How well do first-principles methods describe manganite (MnO(OH))?

### Density
| source | value | notes |
|---|---|---|
| r2SCAN+U | 4.28 g/cm³ | calculated |
| r2SCAN+U+rVV10 | 4.34 g/cm³ | calculated |
| DFT-PBE | 4.19 g/cm³ | calculated |
| r2SCAN+rVV10 | 4.39 g/cm³ | calculated |
| DFT-PBEsol | 4.5 g/cm³ | calculated |
| DFT (r2SCAN) | 4.32 g/cm³ | calculated |
| lab | 4.34 g/cm³ | manganite |

### Volume
| source | value | notes |
|---|---|---|
| r2SCAN+rVV10 | 8.31 Å³/atom | calculated |
| r2SCAN+U+rVV10 | 8.41 Å³/atom | calculated |
| DFT-PBE | 8.71 Å³/atom | calculated |
| CHGNet 0.3.0 (machine-learned potential) | 8.968 Å³/atom | calculated |
| DFT (r2SCAN) | 8.399 Å³/atom | calculated |
| PBE+U | 8.742 Å³/atom | calculated |
| r2SCAN+U | 8.53 Å³/atom | calculated |
| DFT-PBEsol | 8.121 Å³/atom | calculated |
| MACE-MPA-0 (machine-learned potential) | 8.948 Å³/atom | calculated |
| lab | 8.45 Å³/atom | diffraction |